Formula & Symmetry & System & Functional & Remark & Result & lab value \\
\hline
MnIrB$_{2}$P$_{2}$ & P1 & at 6 GPa & PBEsol & doubtful: the cells may differ in a second way, such as a distortion that only some of them made, so their differences needn't come from the stated change & volume per atom 11.0 Å3/atom & - \\
HfZrS$_{2}$Se$_{2}$ & Pm & - & GW (G₀W₀@PBE) & - & calculated band gap 1.06 eV & - \\
Na$_{6}$CTe & R$\bar{3}$m & - & AM05 & - & heat of formation 0.24 eV atom⁻¹ & - \\
CuAlTe$_{2}$ & P3m1 & -1% biaxial strain in the (0001) plane & PBE & - & volume per atom 28.2 Å3/atom & - \\
BaH$_{2}$Cu$_{3}$V$_{2}$O$_{10}$ & C2/m & +1% biaxial strain in the (010) plane & PBE & - & volume per atom 12.1 Å3/atom & unstrained BaH2Cu3V2O10 (C2/m): volume = 11.64 Å³/atom (diffraction) \\
Hf$_{2}$ZrTiO$_{8}$ & P$\bar{4}$2m & -1.5% biaxial strain in the (001) plane & PBEsol & - & volume per atom 10.5 Å3/atom & - \\
Ga$_{2}$AlBN$_{4}$ & P3m1 & - & PET-OMAD-S (machine-learned potential) & - & modulus of rigidity (Hill average) 76.06 GPa; E$_{VRH}$ 203.7 GPa; C$_{11}$ 292.0 GPa; C$_{12}$ 194.6 GPa; C$_{13}$ 118.2 GPa; C$_{33}$ 460.4 GPa & - \\
W$_{3}$MoO$_{12}$ & Pmm2 & -4.5% biaxial strain in the (001) plane & PBE & doubtful: the gap is so narrow that the bands may be inverted & orientationally averaged effective hole mass (harmonic average) 1.515 m0 & - \\
FeNbSe$_{4}$ & P$\bar{6}$m2 & -2.4% biaxial strain in the (0001) plane & LDA & - & magnetization M 0.24 μB per atom & - \\
LiCuHgI$_{4}$ & P222 & - & PBE & - & volume per atom 37.0 Å3/atom & - \\
WS$_{2}$ & - & 2D sheet, +3.2% uniaxial strain in its plane, at right angles to a shortest lattice vector & GLLB-SC & - & calculated band gap 2.08 eV & - \\
WRe & Cmmm & +1% biaxial strain in the (100) plane & PBEsol & - & distance from W to its farthest first-shell neighbor 2.718 Å; lattice strain perpendicular to the (100) planes -1.115 % & - \\